Computed values

At the PBE+D3 level, tetragonal F₂HK (remark: the highest polar mode's) shows a TO(Γ) frequency of 1455 1/cm.
At the r2SCAN0 level, orthorhombic CaCl₂ in Pnnm shows a heat of formation of -2.79 eV/atom. Experiment gives it a formation enthalpy of -795.7 kJ/mol (298 K, experimental value from the JANAF tables).
At the r2SCAN+rVV10 level, half-Heusler BiLaPd shows a mean atomic volume of 27.2 A^3/atom.
According to RPBE, rock-salt OSr in Fm3̄m has an isotropic shear modulus of 50.8 GPa, an isotropic Young's modulus of 124 GPa, an aggregate Poisson's ratio of 0.226, an elastic modulus C11 of 138 GPa, an elastic modulus C12 of 44.4 GPa and an elastic modulus C13 of 44.4 GPa. Experimentally, it has a shear modulus of 59.1 GPa (rock salt, single crystal, 298 K, Hill average from single-crystal constants, ultrasonic pulse), a Young's modulus of 143 GPa (cubic, polycrystal, 293 K, isotropic average from single-crystal data), a Poisson's ratio of 0.21, a C11 of 160.1 GPa (cubic, single crystal, 300 K) and a C12 of 42 GPa (single crystal, 200 K).
At the HSE06+D3 level, monoclinic GaSe₂Tl (remark: D3 may have made this false; it relaxed far from the starting structure) shows a lattice parameter a of 10.814 Å, a b-axis lattice constant of 10.723 Å, a c lattice constant of 15.969 Å and a β angle of 103.82 deg. Measurements on it find a = 10.772, b = 10.771, c = 15.636 Å (monoclinic layered, literature crystal structure, on the paper's own axes).
According to MS2, Li₂Mo₂O₁₁Se₂ in Pmn2₁ has a lattice parameter a of 8.288 Å, a b-axis lattice constant of 16.708 Å and a c lattice constant of 19.289 Å.
According to G0W0 and the Wannier-Mott model, for the lowest exciton, which may be dark or indirect, zinc-blende AsGa in F4̄3m (with r2SCAN cell and atomic positions) (remark: with the binding by the Wannier–Mott model) has a calculated optical band gap of 1.45 eV. When AsGa (F-43m) is measured, the band gap is 1.43 eV (sphalerite, at Γ).
At the revPBE+D3 level, Bi3FeMo2O12 in C2/c (remark: D3 may have made this false) shows a mean atomic volume of 13.9 A^3/atom.
At the r2SCAN+D3 level, Ba₃Se₉Ta₂ in P2₁/c shows a heat of formation of -1.51 eV/atom.
According to PBE0, ZrSe3 in P21/m (remark: of the electrons alone, at long wavelengths) has an optical refractive index of 2.70 and a refractive index anisotropy (Δn) of 0.773.
According to HISS, scheelite-type CaMoO₄ (with r2SCAN cell and atomic positions) has a calculated direct band gap of 5.60 eV. Experimentally, it has a band gap of 3.79 eV (tetragonal scheelite, powder, UV-vis diffuse reflectance).
According to HSEsol, rock-salt AgCl in Fm3̄m has a compression modulus of 53 GPa. When AgCl (Fm-3m) is measured, the bulk modulus is 42 GPa (300 K, isothermal, from elastic constants).
At the r2SCAN0, Reuss's bound, as under hydrostatic pressure level, smithsonite (ZnCO3) in R-3c shows a compression modulus of 137 GPa. Experimentally, it has a bulk modulus of 124 GPa (compression equation of state).
At the MS2 level, Magnéli phase O₂₉W₁₀ shows a m_spin(W) of 0.00 μ_B.
According to optB86b-vdW, cubic Laves phase GdPt₂ has a heat of formation of -1.11 eV/atom. In the lab, it shows a formation enthalpy of -299.9 kJ/mol, or -1.036 eV/atom (powder, direct synthesis calorimetry).
At the r2SCAN+D4 level, FeO₄S in Pnma (remark: in its own antiferromagnetic order) shows a magnetic moment per atom of 0.00 Bohr magnetons per atom.